Simulation summary

* cadmium tin chloride (CdSnCl₆) (space group R3̄): DFT (r2SCAN) lattice constant a 6.312 Å, lattice constant c 17.37 Å
* In4 N1 P3 (space group R3m), point defect Pb_In (site 6 of 8), 4.17% Pb doping: DFT (r2SCAN) lattice constant a 4.030 Å, lattice constant c 79.39 Å, mean distance from the doped site to its nearest neighbour 2.212 Å, change in volume per atom 0.753 %
* 1T'-tantalum ditelluride (space group C2/m): r²SCAN+D3(BJ) lattice constant a 14.82 Å, lattice constant b 3.659 Å, lattice constant c 9.445 Å, density 9.104 g/cm³, mean distance to the nearest neighbour 2.735 Å, β of the conventional cell 111.3 °; vs expt.: a = 14.76, b = 3.63, c = 9.32 Å (X-ray diffraction at room temperature, on the paper's own axes), density 9.4 g/cm³
* cobalt phosphoselenide (space group Pbca): hybrid DFT (HSE06) lattice constant a 5.559 Å, lattice constant b 5.636 Å, lattice constant c 11.15 Å, density 6.422 g/cm³, mean distance to the nearest neighbour 2.240 Å, mean distance from Se to its 4 nearest neighbours 2.369 Å; vs expt.: a = 5.548, b = 5.659, c = 11.185 Å (cell quoted from ICSD 624624, on the paper's own axes), density 6.39 g/cm³ (pararammelsbergite type, 298 K, X-ray density)
* magnesium cobalt germanide (Mg₂Co₂Ge) (space group P4/mbm), point defect In_Ge, 25% In doping: DFT (r2SCAN) (remark: doubtful) lattice constant a 5.998 Å, mean distance from the doped site to its 4 nearest neighbours 2.515 Å, change in volume per atom 2.903 %
* lithium barium thorium sulfide (Li₂Ba₂ThS₅) (space group C2/m): hybrid DFT (HSE06) lattice constant a 13.73 Å, lattice constant b 4.214 Å, lattice constant c 9.768 Å, density 4.518 g/cm³, mean distance to the nearest neighbour 2.596 Å, β of the conventional cell 117.7 °
* mitrofanovite Pt₃Te₄, point defect Re_Pt (next to 3 Pt and 3 Te), on 1 of 12 sublattice sites: DFT (r2SCAN) lattice constant a 4.014 Å, lattice constant c 37.25 Å, mean distance from the doped site to its 6 nearest neighbours 2.675 Å, change in volume per atom 1.052 %
* silver rhodium chloride (Ag₂RhCl₆) (space group R3̄): r²SCAN+D3(BJ) lattice constant a 6.521 Å, lattice constant c 16.32 Å, density 4.405 g/cm³, mean distance to the nearest neighbour 2.412 Å, mean spacing of the layers 5.440 Å